DFT results

BiCl3 (Pnma) / r2SCAN, of the electrons alone / n 2.120 / birefringence magnitude 0.163
rubidium copper titanium sulfide Rb2Cu2TiS4 (P42/mcm, tetragonal) / HSE / theoretical direct gap Eg^dir 3.00 eV
rubidium silver fluoride Rb2AgF (R-3m, rhombohedral) / r²SCAN / mean atomic volume 32 Å³/atom
Ir-In compound IrIn3 (Pnma, orthorhombic) / r²SCAN / enthalpy of formation -0.3 eV atom⁻¹
La-Ni-Au compound La2NiAu (P21/m, monoclinic) / r²SCAN / elastic shear modulus 11 GPa / elastic modulus (E) 31 GPa
rubidium platinum telluride RbPt2Te3 (R-3m, rhombohedral) / GGA-PBE / mean atomic volume 33 Å³/atom
sodium zinc phosphide NaZnP (P4/nmm, tetragonal) / r²SCAN / theoretical density 3.56 g/cm3 / decomposition energy (negative if stable) 21 meV atom⁻¹ / E_coh per atom 2.51 eV atom⁻¹
HgSO4 (Pmn21, orthorhombic) / GGA-PBE / mean atomic volume 14 Å³/atom; vs measured: volume = 12.59 Å³/atom (diffraction)
Li3PO2F4 (I-42m, tetragonal) / HSE / theoretical bandgap energy 8.0 eV
cesium hafnium telluride Cs4HfTe4 (P-43m, cubic) / r2SCAN+rVV10 / enthalpy of formation -1.2 eV atom⁻¹
cubic K2SnCl6 / HSE / theoretical direct gap Eg^dir 3.72 eV
BaB2Se4 (I422, tetragonal) / GGA-PBE / theoretical density 4.45 g/cm3 / E_coh per atom 4.27 eV atom⁻¹
Sr-Ca-Pb compound SrCaPb (F-43m, cubic) / HSE / enthalpy of formation -0.6 eV atom⁻¹
BaHo2NiO5 (Immm) / HSE (remark: 4f moments left out) / maximum atomic magnetic moment μ_max 1.62 μB / magnetic polarization J 0.00 T / energy advantage of parallel spin alignment over the best alternative arrangement -57 meV per magnetic atom
Y-Ni-Ru-Ga compound Y3Ni2RuGa3 (P-62m, hexagonal) / r²SCAN / theoretical density 7.10 g/cm3 / E_coh per atom 4.64 eV atom⁻¹ / total DOS at the Fermi energy 0.70 per eV per atom
Sr3Fe2O5(OH)2 (Cmmm) / r2SCAN+rVV10 / mean atomic volume 12 Å³/atom
Cr2Te2I (Pnma) / r2SCAN+rVV10 / mean atomic volume 27 Å³/atom
barium chromium fluoride BaCrF4 (C2/m, monoclinic) / r2SCAN+U / mean atomic volume 18 Å³/atom
CsKCrI4 (P-4n2) / r²SCAN / enthalpy of formation -1.2 eV atom⁻¹
InSiSe3 (P21/c, monoclinic) / r2SCAN+rVV10 (remark: the crystal is unstable) / reaction energy for release of solid selenium 0.73 eV per Se atom
GdTh2As2Te (P63/mmc, hexagonal) / GGA-PBE / net spin moment 1.1 Bohr magnetons per atom
Mn6PtAu2 (Immm) / r²SCAN / theoretical bandgap energy 0.0 eV
vanadium osmium silicide VOsSi (Pnma, orthorhombic) / r²SCAN / theoretical density 10.75 g/cm3 / decomposition energy (negative if stable) 35 meV atom⁻¹ / E_coh per atom 6.29 eV atom⁻¹ / total DOS at the Fermi energy 0.32 per eV per atom
Pb(SCN)Cl (Pnma, orthorhombic) / r2SCAN+rVV10 / net spin moment 0.0 Bohr magnetons per atom
lutetium iron silicide LuFe4Si2 (Cmmm, orthorhombic) / r²SCAN / net spin moment 1.3 Bohr magnetons per atom
sodium beryllium phosphide NaBeP (P4/nmm, tetragonal) / r2SCAN+rVV10 / theoretical density 2.24 g/cm3 / decomposition energy (negative if stable) 20 meV atom⁻¹ / E_coh per atom 3.42 eV atom⁻¹
CaRhF6 (R-3) / r²SCAN (remark: the magnetic order is undecided) / maximum atomic magnetic moment μ_max 0.59 μB / magnetic polarization J 0.10 T / energy advantage of parallel spin alignment over the best alternative arrangement 0.0 meV per magnetic atom
CoAsO4 (Pmn21, orthorhombic) / r2SCAN+U / theoretical density 5.02 g/cm3 / decomposition energy (negative if stable) 130 meV atom⁻¹
double perovskite Ba2ScNbO6 (Fm-3m) / GGA-PBE / mean atomic volume 14 Å³/atom
cesium tin sulfide Cs2SnS3 (C2/m, monoclinic) / HSE / theoretical direct gap Eg^dir 3.48 eV
LiMnO(AsO4) (P-1, triclinic) / r2SCAN+U / theoretical direct gap Eg^dir 1.63 eV
Sn2TcO6 (P42/mnm) / r²SCAN / net spin moment 0.0 Bohr magnetons per atom